PET-OMAD-S (machine-learned potential) run on δ′-NbN (P6₃/mmc) finished: compression modulus = 294 GPa [lab value: NbN (hexagonal epsilon-NbN, P63/mmc): bulk modulus 373.3 GPa (ceramic, 300 K, ultrasonic interferometry)]
rVV10 run on ZrP₂O₆F₂ (P-3m1) finished: compression modulus = 38 GPa
PBEsol run on Mg2MnHgTe4 (P3m1) (remark: not the ground state) finished: compression modulus = 39 GPa
MACE-MPA-0 (machine-learned potential) run on Ti₃N₄ (C2/m) finished: compression modulus = 206 GPa [lab value: Ti3N4 (I-43d): bulk modulus 290 GPa (X-ray P-V equation of state in a diamond anvil cell)]